First-principles data

We ran PBEsol on PbRuO3 (I4/mcm) and found that its magnetic moment per atom is 0.25 μ_B/atom.
When the (110) surface plane of Cu3Co (Pmmm) (t_film = 4.1 Å) is calculated with PBEsol, the magnetic moment per atom is 0.44 μ_B/atom.
When the (100) surface of Ru3Co (Imm2) (8.0 Å film) is calculated with PBE, the magnetic moment per atom is 0.33 μ_B/atom.
We ran LDA on the (100) surface of LaCoSi (P4/nmm) (10.1 Å film) and found that its magnetic moment per atom is 0.00 μ_B/atom.
We ran PBE+U on Mn3Ca2O8 (C2/m) (remark: not the ground state) and found that its magnetic moment per atom is 0.69 μ_B/atom.
We ran RPBE on a (001) film of Co (about 9 Å thick, with Cu for the outermost Co) and found that its magnetic moment per atom is 0.97 μ_B/atom.
When a (100)-oriented film of AlMnGe (about 10 Å thick, with sodium in place of the outermost manganese) is calculated with r2SCAN, the magnetic moment per atom is 0.56 μ_B/atom.
When IrPtRh4Co6 (P1) is calculated with r2SCAN, the magnetic moment per atom is 1.41 μ_B/atom.
Experiment gives Ni (Fm-3m) a saturation moment per atom of 0.616 μB (extrapolated to 0 K). When hcp Ni is calculated with LDA, the magnetic moment per atom is 0.56 μ_B/atom.
As measured, Ni2MnSb (Fm-3m) has a saturation moment per atom of 0.825 μB. We ran PBEsol on Heusler Ni2MnSb and found that its magnetic moment per atom is 0.96 μ_B/atom.
We ran rev-vdW-DF2 on a 2D sheet of GaCrS2Br2 (Pmm2) (layer number N = 1) and found that its magnetic moment per atom is 0.50 μ_B/atom.
We ran HSE06 on the (001) surface plane of V3TiO8 (Immm) (t_film = 9.8 Å) and found that its magnetic moment per atom is 0.25 μ_B/atom.
When AlNi5 (C2/m) is calculated with PBE, the magnetic moment per atom is 0.14 μ_B/atom.
We ran PBE on the (001) surface of Pd2Ni3 (C2/m) (16.4 Å film) and found that its magnetic moment per atom is 0.57 μ_B/atom.
We ran r2SCAN on the (010) surface plane of NiFeB (Ima2) (t_film = 10.0 Å) and found that its magnetic moment per atom is 0.92 μ_B/atom.
When the (101) surface plane of Fe2KAs2 (I4/mmm) (t_film = 7.2 Å) is calculated with PBE, the magnetic moment per atom is 0.65 μ_B/atom.
When D03 Mn3Si is calculated with r2SCAN, the magnetic moment per atom is 0.75 μ_B/atom.
We ran WC on the (110) surface plane of ZnMn (Pm-3m) (t_film = 4.2 Å) (remark: not the ground state) and found that its magnetic moment per atom is 1.77 μ_B/atom.
When the (100) surface plane of Co2C (Pnnm) (t_film = 4.3 Å) is calculated with LDA, the magnetic moment per atom is 0.39 μ_B/atom.
When the (100) surface plane of Ni5Pd (C2/m) (t_film = 15.1 Å) is calculated with PBE, the magnetic moment per atom is 0.63 μ_B/atom.
We ran revPBE on the (010) surface plane of VHfO4 (Cmmm) (t_film = 13.3 Å) (remark: doubtful) and found that its magnetic moment per atom is 0.17 μ_B/atom.
We ran PBEsol on a sheet of CrSeTe (P3m1) (2 layers) and found that its magnetic moment per atom is 0.78 μ_B/atom.
We ran PBE on FeCoPtPdNi8 (Pm) and found that its magnetic moment per atom is 0.87 μ_B/atom.
When the (010) surface plane of HfTiCrN3 (Imm2) (t_film = 6.5 Å) is calculated with PBEsol, the magnetic moment per atom is 0.35 μ_B/atom.
When MnS (Fm-3m) is calculated with PBEsol (remark: not the ground state), the magnetic moment per atom is 2.08 μ_B/atom.
When AgCo (P4/nmm) is calculated with PBEsol, the magnetic moment per atom is 0.80 μ_B/atom.
We ran revPBE on Fe6As2P (P-6) and found that its magnetic moment per atom is 1.03 μ_B/atom.
In experiments on RuCePO (P4/nmm), the net moment is 0.107 μB/atom (the saturation moment along c, smaller than in the basal plane, at 2 K, by magnetisation measurements, on a single crystal). We ran PBE on RuCePO (P4/nmm) and found that its magnetic moment per atom is 0.16 μ_B/atom.
When the (001) surface plane of MnBa2O3 (C2/c) (t_film = 19.0 Å) is calculated with LDA (remark: not the ground state), the magnetic moment per atom is 0.83 μ_B/atom.
When the (110) surface plane of bcc Fe (Im-3m) (t_film = 10.0 Å) is calculated with PBE, the magnetic moment per atom is 2.39 μ_B/atom.
When the (11-20) surface of MnFeSe2 (P-3m1) (7.6 Å film) is calculated with PBE, the magnetic moment per atom is 1.70 μ_B/atom.
We ran PBE on the (111) surface plane of L12-ordered Pd3Co (t_film = 8.9 Å) and found that its magnetic moment per atom is 0.79 μ_B/atom.